Simulation summary

formula, symmetry, case, theory, remark, mean atomic volume [Å^3/atom], lab value
YCo2Si2, #139, at 20 GPa, vdW-DF-C09, -, 13.0, -
NiGe2SeTe2, #139, -, PET-OMat-S (machine-learned potential), not the ground state, 23.2, -
Li3CuCl4, #160, -, HSE06, -, 20.4, -
In4NP2As, P-4m2, Pmm2 order with 57% unlike pairs, r²SCAN, -, 23.4, -
C6N12O16, #14, at 1 GPa, r2SCAN+D3(BJ)-ATM, -, 11.1, "C6N12O16 (P21/c) at ambient pressure: volume 12.14 Å³/atom (298 K, diffraction)"
Ti2FeIr2PdZn2, #115, -, TM, doubtful: the cell isn't fully relaxed, 13.6, -
SnSe3, #129, -, r²SCAN, -, 26.3, -
MgTa2S4, #44, at 4 GPa, r²SCAN, -, 17.6, -
WNi8, I4/mmm, -, EAM (force field), -, 11.2, -
L12 PdCu3, #221, -, GGA-PBEsol, -, 12.2, volume 12.56 Å³/atom (diffraction)
S2As2O9, #14, at 2 GPa, rVV10, -, 13.0, S2As2O9 (P21/c) at ambient pressure: volume 14.13 Å³/atom (diffraction)
TlOI, Pmmn, -, LDA, -, 24.9, -
SnHgS2, R-3m, at 1.5 GPa, r²SCAN, -, 22.1, -
TiW2, #194, -, BEEF-vdW, -, 17.5, -
Nb3Se, #223, -, r2SCAN+rVV10, -, 17.2, -
Al6As5Sb, #6, -, r²SCAN, -, 23.9, -
chromium(III) selenide, #163, +1% biaxial strain in the (0001) plane, r²SCAN, -, 20.7, unstrained Cr2Se3 (R-3): volume 19.49 Å³/atom (diffraction)
anti-ReO3-type sodium nitride, -, -, TM, -, 25.4, "volume 26.37 Å³/atom (293 K, diffraction)"
"h-iron(II,III) oxide", #63, at 5 GPa, r²SCAN, not the ground state, 9.6, "Fe3O4 (Fd-3m) at ambient pressure: volume 10.54 Å³/atom (12 K, diffraction)"
Ga3BN3P, #8, at 3 GPa, r²SCAN, -, 11.6, -
TiAu4, #12, -, r²SCAN, -, 17.2, -
RuCoNiSi6, #44, -, r²SCAN, -, 13.4, -
CdIn2SiO6, #146, R3 order with 38% unlike pairs, r²SCAN, -, 11.2, -
Ca3SiO, Pnma, at 4.5 GPa, GGA-PBEsol, -, 19.1, Ca3SiO (Pnma) at ambient pressure: volume 20.98 Å³/atom (diffraction)
ZnBe2S3, Cc, -, optB86b-vdW, -, 16.0, -
ordered Ba0.5Sr0.25Ca0.25Se0.75S0.25, #12, C2/m order with 50% unlike pairs, GGA-PBEsol, -, 30.4, -
lithium cobalt oxide, #194, -, PET-OMat-S (machine-learned potential), -, 8.3, "LiCoO2 (R-3m): volume 8.04 Å³/atom (298 K, diffraction)"
B2 PdAl, -, -0.5% uniaxial strain along [111], GGA-PBEsol, -, 14.1, -
C4N5S3, #2, at 4 GPa, rVV10, -, 11.9, "C4N5S3 (P-1) at ambient pressure: volume 14.26 Å³/atom (293 K, diffraction)"
ZrSnPtSe6, #156, +3% biaxial strain in the (0001) plane, LDA, -, 23.2, -
NbFe3Te4, #215, -, PET-OMat-S (machine-learned potential), -, 26.3, -
LiH3N3C3O3Cl, #160, -, PBEsol0, -, 11.5, "volume 11.57 Å³/atom (298 K, diffraction)"